Simulation summary

Crystal; Symmetry; Case; measured; Functional; Remark; Result
Bi2Se5; C2/m, no. 12; -; -; DFT-LDA; -; volume 26.3 Å³ per atom
Zr3PtCu2Al3; P-62m, no. 189; -; -; MACE-MPA-0 (machine-learned potential); -; "shear modulus (Hill average) 54.58 GPa; Young's modulus (Hill average) 141.3 GPa; elastic constant C11 172.7 GPa; elastic constant C12 69.43 GPa; elastic constant C13 95.67 GPa; elastic constant C33 169.2 GPa"
Ta2Nb2Pt; Cm, no. 8; uniaxial strain ∥ [010]: +3.6%; -; r2SCAN meta-GGA; -; "lattice constant a 9.978 Å; lattice constant b 3.523 Å; lattice constant c 7.056 Å; density 14.05 g/cm³; mean distance to the nearest neighbour 2.822 Å; shortest distance from Pt to its first shell of neighbours 2.847 Å"
Cs2KMoBrF5; I4mm, no. 107; biaxial ε_∥ = +1.5%, (001) plane; -; CHGNet 0.3.0+D3(BJ) (machine-learned potential); -; "energy relative to the unstrained cell 1.480 meV/atom; mean in-plane stress, positive in tension 0.638 GPa"
AcKSe2; R-3m, no. 166; biaxial ε_∥ = -1%, (0001) plane; -; r2SCAN meta-GGA; -; "lattice constant a 4.530 Å; lattice constant c 23.15 Å; density 5.135 g/cm³; mean distance to the nearest neighbour 3.189 Å; shortest distance from K to its first shell of neighbours 3.387 Å; longest distance from K to its first shell of neighbours 3.387 Å"
ZrSeTe; P3m1, no. 156; -; -; r2SCAN meta-GGA; -; density of states within about 0.4 eV of the Fermi level 0.192 states/eV per atom
SrPt2; Fd-3m; -; -; r2SCAN meta-GGA; -; density of states within about 0.2 eV of the Fermi level 0.633 states/eV per atom
BaAu4Sb; F-43m, no. 216; -; -; PET-OMat-S (machine-learned potential); without LO-TO splitting; highest zone-center phonon 146 cm⁻¹
GaB2P2Sb; P3m1, no. 156; -; -; r2SCAN meta-GGA; -; calculated band gap 0.44 eV
CoNiW2As4; P-3m1, no. 164; cell parameters taken from CoNiW2P4; -; HSE06 hybrid DFT; without LO-TO splitting; highest zone-center phonon 363 cm⁻¹
EuSb2O4I; P4/mmm, no. 123; -; -; DFT (PBEsol); -; formation energy -1.82 eV per atom
K4OCl2; I4/mmm, no. 139; -; -; DFT-LDA; -; formation energy -1.88 eV per atom
CrB-type TaB; -; biaxial ε_∥ = -0.8%, (001) plane; unstrained TaB (Cmcm): volume 11.21 Å³/atom (diffraction); MACE-MPA-0 (machine-learned potential); -; volume 11.2 Å³ per atom
AlPO4; P21, no. 4; biaxial ε_∥ = +1.2%, (001) plane; -; HSE06 hybrid DFT; without LO-TO splitting; highest zone-center phonon 1280 cm⁻¹
TlInTe2; I-4m2, no. 119; -; -; PET-OMat-S (machine-learned potential); -; formation energy -0.33 eV per atom
Ag2YInI6; R3, no. 146; -; -; PET-OMat-S (machine-learned potential); -; volume 38.7 Å³ per atom
ZnLuNO; Pmma, no. 51; -; -; r2SCAN meta-GGA; without LO-TO splitting; highest zone-center phonon 551 cm⁻¹
Lu3GaC; Pm-3m, no. 221; -; -; HSE03; -; calculated band gap 0.00 eV
ScZrRuCo; P4mm, no. 99; biaxial ε_∥ = +1.2%, (100) plane; -; r2SCAN meta-GGA; -; lowest optical phonon at the zone centre (negative if imaginary) 118.2 cm⁻¹
InP; P42/mnm, no. 136; -; InP (F-43m): band gap 1.42 eV; DFT (PBEsol); -; calculated band gap 0.71 eV
cubic ReO3; -; uniaxial strain ∥ [111]: +1%; unstrained ReO3 (Pm-3m): volume 13.02 Å³/atom (diffraction); MS-B86bl; -; volume 13.6 Å³ per atom
LiZrPdGa; F-43m, no. 216; -; -; SOGGA; -; "elastic constant C44 100.6 GPa; Poisson's ratio (Hill average) 0.277; longitudinal speed of sound in a polycrystal 5.412 km/s; transverse speed of sound in a polycrystal 3.006 km/s; elastic Debye temperature 402.4 K"
In4Se3S; Pm; -; -; r²SCAN+rVV10; doubtful: it includes the strain energy of another functional's geometry; energy of mixing from InS and InSe in the R-3m structure 3.260 meV/atom
W2ReS5Te; Cm, no. 8; -; -; LAK; doubtful: it includes the strain energy of another functional's geometry; formation energy -0.53 eV per atom
ordered Hf0.5Zr0.5N; P63/mmc, no. 194; -; -; PET-MAD-S 1.6 (machine-learned potential); -; lowest optical phonon at the zone centre (negative if imaginary) 85.89 cm⁻¹
MgLa2SnO6; R-3, no. 148; -; -; HSE06 hybrid DFT; -; calculated band gap 6.04 eV
Y4Rh3Pd; P4/mmm; -; -; PET-OMat-S (machine-learned potential); -; "elastic constant C44 34.64 GPa; Poisson's ratio (Hill average) 0.341; longitudinal speed of sound in a polycrystal 4.366 km/s; transverse speed of sound in a polycrystal 2.146 km/s; elastic Debye temperature 261.8 K"
BaNaAuF6; C2; -; -; r2SCAN meta-GGA; -; formation energy -2.51 eV per atom
ilmenite-type NaNbO3; -; biaxial ε_∥ = -1%, (0001) plane; NaNbO3 (Pbcm): optical gap 3.5 eV (at an unstated temperature, by electron energy-loss spectroscopy, on a polycrystal); PBE0; -; calculated band gap 6.49 eV
Cd5HgS4Se2; P-3m1; -; -; SCAN+rVV10; doubtful; density of states within about 0.4 eV of the Fermi level 0.220 states/eV per atom
TiAgAl; P63/mmc; -; -; HISS; without LO-TO splitting; highest zone-center phonon 312 cm⁻¹
Pt3Al; Pm-3m, no. 221; biaxial ε_∥ = -1.2%, (001) plane; -; OFR2; -; "density of states within about 0.2 eV of the Fermi level 0.657 states/eV per atom; mean Fermi velocity 3.928 10⁵ m/s; energy relative to the unstrained cell 4.989 meV/atom; mean in-plane stress, positive in tension -4.574 GPa"